1. Lu2(CN2)3 [R32]: DD-RSH-CAM with spin-orbit coupling computed band-gap energy 6.3 eV
2. MnAu8(211) [I4/mmm, no. 139]: r²SCAN+rVV10 work function 5.0 eV
3. Ba4NdIr3O12 [C2/m, no. 12], gap: own, wavelength: 365, period: 100, width: 30, height: 150: Meep, on r²SCAN with the gap of VASP's r²SCAN wire-grid extinction ratio (ER) at λ = 365 nm 3.6 dB, transmission of the wire grid at 365 nm 86 %
4. Li2PdGe [F-43m, no. 216]: DFT (PBEsol) total magnetic moment per atom 0.0 Bohr magnetons per atom
5. Mn2B3 [Cmcm, no. 63]: r2SCAN meta-GGA shear modulus 161 GPa, Young's modulus (Y) 368 GPa
6. chalcopyrite ZnGeAs2 [I-42d]: Boltzmann equation in r²SCAN relative coherence contribution to the lattice thermal conductivity at 300 K (BTE, r2SCAN) 1.00 %, ratio of maximum to minimum directional lattice thermal conductivity at 300 K from the Boltzmann transport equation with the r2SCAN functional 1.05, κ_lat along the lowest-conductivity axis (T = 300 K, BTE, r²SCAN) 19.30 W m-1 K-1, average frequency-normalised phonon linewidth at 300 K (Boltzmann transport, r2SCAN) 0.70 %, average lattice thermal conductivity at 300 K from the Boltzmann transport equation with r2SCAN 19.60 W m-1 K-1; vs observed: thermal conductivity 0.114 W/(cm K) (chalcopyrite)
7. AgSbSe [Pmn21, no. 31]: r2SCAN meta-GGA computed band-gap energy 0.0 eV
8. CdAu2GeS4 [Pna21]: HSE06 hybrid DFT computed band-gap energy 2.9 eV
9. Bi2MgO4 [C2/m, no. 12]: r2SCAN meta-GGA total magnetic moment per atom 0.0 Bohr magnetons per atom
10. LaBO3 [Pnma, no. 62]: r2SCAN meta-GGA V/N 12 A^3/atom; vs observed: volume 12.39 Å³/atom (296 K, diffraction)
11. MgFe2PdO6 [R3, no. 146]: r2SCAN meta-GGA shear modulus 85 GPa, Young's modulus (Y) 222 GPa
12. MgSiN2 [Pna21], temperature: 300: Boltzmann equation in PET-MAD, on a structure that the potential relaxed and DFT didn't average κL at 300 K (MLIP, BTE) 48.51 W m-1 K-1, lattice thermal conductivity along the most conductive direction at 300 K from the Boltzmann transport equation with a machine-learned potential 49.62 W m-1 K-1, MLIP-BTE phonon thermal conductivity at 300 K, minimised over all directions 46.47 W m-1 K-1, anisotropy factor κ_lat(max)/κ_lat(min) at T = 300 K from the BTE with MLIP force constants 1.07, mean phonon thermal conductivity κph at 300 K for isotopically pure material (Boltzmann transport, machine-learned force field) 50.56 W m-1 K-1, MLIP-BTE average phonon linewidth normalized by frequency at 300 K 0.46 %
13. Zr3Ni3Sb4 [I-43d]: DFT (PBEsol) V/N 18 A^3/atom; vs observed: volume 18.60 Å³/atom (295 K, diffraction)
14. Li4Ca2MgSi2N6 [C2/m]: r2SCAN meta-GGA shear modulus 90 GPa, Young's modulus (Y) 212 GPa
15. ordered SrSe0.5S0.5 [R-3m, no. 166], temperature: 300: Boltzmann equation in the hybrid HSE06 orientationally averaged κph at T = 300 K from the BTE with HSE06 force constants 6.27 W m-1 K-1, lattice contribution to the thermal conductivity at 300 K, minimized over direction (Boltzmann equation, HSE06 hybrid functional) 6.21 W m-1 K-1, ratio of largest to smallest principal lattice thermal conductivity at 300 K from the phonon Boltzmann equation at the HSE06 level 1.03, average phonon linewidth-to-frequency ratio at 300 K from the Boltzmann transport equation with HSE06 1.20 %, relative coherence contribution to the lattice thermal conductivity at 300 K (BTE, HSE06) 1.30 %
16. Sc4CoZn3(100) [Im-3m, no. 229]: r2SCAN meta-GGA surface energy σ 1.7 J m⁻²